1. BaBe<sub>2</sub>(PO<sub>4</sub>)<sub>2</sub> (P-3, #147): r2SCAN formation energy -2.93 eV per atom
2. Ta<sub>4</sub>MnSi<sub>3</sub> (1 0 1) surface (I4/mcm, #140): r2SCAN work function 4.27 eV
3. BeGe<sub>3</sub>N<sub>3</sub>F<sub>5</sub> (P-31m, #162): vdW-DF-cx calculated band gap 0.66 eV
4. cadmium cyanamide (R-3m, #166): r2SCAN density 4.79 g/cm³, energy above competing phases -13 meV/atom, cohesive energy 4.59 eV/atom
5. Y<sub>5</sub>SiTe<sub>4</sub> (I4/m, #87): r²SCAN+rVV10 shear modulus 36 GPa, Young's modulus 92 GPa
6. bismuth(III) oxide (Fd-3m, #227): r2SCAN volume 18.1 Å³ per atom; vs experiment: Bi2O3 (P-421c): volume = 16.88 Å³/atom (diffraction)
7. La2MgO4 (P4/nmm): HSE06 calculated least direct gap 4.83 eV, density 6.10 g/cm³, energy above competing phases 82 meV/atom
8. Hf<sub>2</sub>TeI<sub>2</sub> (R3m, #160): rev-vdW-DF2 density 8.98 g/cm³, energy above competing phases 59 meV/atom, states at Fermi level 0.07 per eV per atom
9. ZnGa<sub>4</sub>GeSi<sub>3</sub>O<sub>15</sub> (P2<sub>1</sub>/m, #11): HSE06 magnetic moment 0.00 μB per atom
10. Zr<sub>9</sub>Ga<sub>2</sub>C<sub>6</sub> (C2/m, #12): r2SCAN formation energy -0.84 eV per atom
11. Ag<sub>16</sub>Cd<sub>7</sub>PdSi<sub>8</sub>Se<sub>24</sub>S<sub>8</sub> (Cm, #8): HSEsol volume 23.7 Å³ per atom
12. Li<sub>11</sub>CuMo<sub>6</sub>O<sub>24</sub> (0 1 0) surface (P1, #1): r2SCAN surface energy 0.51 J/m²